{"compound": "YAu₂Si₂", "space_group": "I4/mmm", "system": "using the YCu₂Si₂ cell parameters", "method": "r2SCAN", "DOS within ~0.2 eV of E_F [states/eV per atom]": 0.175}
{"compound": "KNaH₄N₂", "space_group": "Pm", "method": "PBEsol+D3(BJ)", "remark": "doubtful: it includes the strain energy of another functional's geometry", "formation energy from the elements [eV per atom]": -0.44}
{"compound": "SbPSSe2", "space_group": "Cm", "method": "MS1", "electron effective mass [m_e]": 0.19}
{"compound": "Y₂CN₂O₂", "space_group": "P6₃/mmc", "system": "uniaxial [0001] strain of +2.25%, laterally clamped", "method": "PBEsol", "lowest zone-centre optic mode frequency (negative when imaginary) [cm-1]": 33.07, "orientationally averaged electronic relative permittivity ε_r,∞": 4.105, "n_∞ (orientational average)": 2.026, "birefringence Δn (n_e − n_o)": 0.315}
{"compound": "Ca₂Os₂Ge₂C", "space_group": "C2/m", "system": "shear strain of +2.4% between the [010] and [001] directions", "method": "r²SCAN+SOC", "DOS within ~0.2 eV of E_F [states/eV per atom]": 0.332}
{"compound": "CaIn₃Pd₄", "space_group": "Im-3m", "method": "mBEEF", "remark": "doubtful", "mixing energy relative to CaPd and InPd in the Pm-3m structure [meV per atom]": -25.22}
{"compound": "lanthanum arsenate", "space_group": "I4₁/amd", "method": "r2SCAN", "remark": "doubtful: two programs disagree under PBEsol", "computed band gap [eV]": 4.86}
{"compound": "nitrogen", "space_group": "C222₁", "method": "vdW-DF3-opt1", "remark": "without LO-TO splitting", "top zone-centre optical mode [cm-1]": 2371, "experiment": "N2 (Pa-3): highest zone-centre phonon 2328 cm⁻¹ (Raman)"}